Simulation summary

## Ti2PtAl5 (No. 65)
PET-MAD-S 1.6 (machine-learned potential) results
atomic volume: 15 Å3/atom

## TiSiC2 (No. 160), +0.5% uniaxial strain parallel to [0001]
rSCAN results
atomic volume: 12 Å3/atom

## strontium titanium trioxide (SrTiO3) (No. 167)
WC results
atomic volume: 12 Å3/atom
experimental value: SrTiO3 (Pm-3m): volume = 11.91 Å³/atom (diffraction)

## BeZnSe2 (R3m)
MACE-MPA-0 (machine-learned potential) results
atomic volume: 21 Å3/atom

## CdBe2S2Se (Imm2), -1.6% uniaxial strain along [100]
r²SCAN results
atomic volume: 18 Å3/atom

## TiMo2Pt (No. 40)
PBEsol results
atomic volume: 15 Å3/atom

## ordered MgSi0.5Ge0.5Se3 (No. 146)
rMS-RPBEl results
atomic volume: 22 Å3/atom

## rhombohedral barium metatitanate (No. 160), (0001) plane strained biaxially by +2.4%
r²SCAN results
atomic volume: 14 Å3/atom
experimental value: unstrained BaTiO3 (R3m): volume = 12.84 Å³/atom (diffraction)

## MgSnPAs (No. 160)
MACE-MPA-0 (machine-learned potential) results
atomic volume: 27 Å3/atom

## CaPtO3 (Cmcm)
r²SCAN+D3(BJ)-ATM results
atomic volume: 11 Å3/atom
experimental value: volume = 11.40 Å³/atom (diffraction)

## Ti3VCN3 (No. 99)
HSE06 results
atomic volume: 9 Å3/atom

## HfZr2Pt3Ni3Zn3 (No. 44)
HSE12s results
atomic volume: 15 Å3/atom